| compound | symmetry | case | method | remark | result | measured |
|---|---|---|---|---|---|---|
| CoZn | No. 187 | biaxially strained by +2.25% in the (0001) plane, cell otherwise fixed | r2SCAN | - | mean density of states in a window of roughly ±0.2 eV centred on E<sub>F</sub> 0.674 states/eV per atom; average Fermi velocity 4.156 10⁵ m/s; spin polarization around the Fermi energy -61.96 %; maximum spin magnetic moment on a single atom 1.848 μ_B | - |
| ordered W<sub>0.5</sub>Mo<sub>0.5</sub>O<sub>3</sub> | No. 103 | biaxially strained by -1.6% in the (001) plane | PBEsol | - | lowest optical phonon frequency at Γ (imaginary shown as negative) -126.2 cm-1 | - |
| Al2AsBr | No. 8 | - | PBE+D3(BJ) | - | volume 27.1 Å³ per atom | - |
| CoZnAsCl | No. 8 | - | PBE+D3(BJ) | not the ground state | mean distance between the cobalt site and the 4 closest atoms 2.365 Å | - |
| Li<sub>2</sub>HfMoO<sub>6</sub> | No. 146 | biaxially strained by +1.6% in the (0001) plane | AM05 | - | volume 11.7 Å³ per atom | - |
| ilmenite-type SnMnO<sub>3</sub> | No. 148 | - | PBEsol | not the ground state | net magnetization 1.00 μB per atom | - |
| fluorite SiO<sub>2</sub> | - | - | PBE | - | calculated direct gap E<sub>g</sub>,dir 1.991 eV | SiO2 (P42/mnm): optical gap 8.75 eV (single crystal, 290 K, optical absorption threshold) |
| MnBiS<sub>2</sub>Cl | No. 12 | biaxially strained by +2% in the (001) plane | SCAN | - | net magnetization 1.00 μB per atom | - |
| TiPtPd<sub>2</sub>Ge<sub>2</sub> | No. 10 | - | r2SCAN | doubtful: it includes the strain energy of another functional's geometry | E<sub>form</sub> -0.42 eV atom⁻¹ | - |
| ordered Si<sub>0.5</sub>Sn<sub>0.5</sub> | No. 51 | biaxially strained by -2.4% in the (001) plane | LDA | - | calculated band gap 0.00 eV | - |
| PbTaO<sub>3</sub> | No. 221 | at a pressure of 20 GPa | PBE | - | mean density of states in a window of roughly ±0.2 eV centred on E<sub>F</sub> 0.401 states/eV per atom | - |
| Fe<sub>3</sub>Ag<sub>2</sub>Co<sub>3</sub>Ga<sub>2</sub> | No. 99 | - | MACE-MPA-0 (machine-learned potential) | - | volume 13.6 Å³ per atom | - |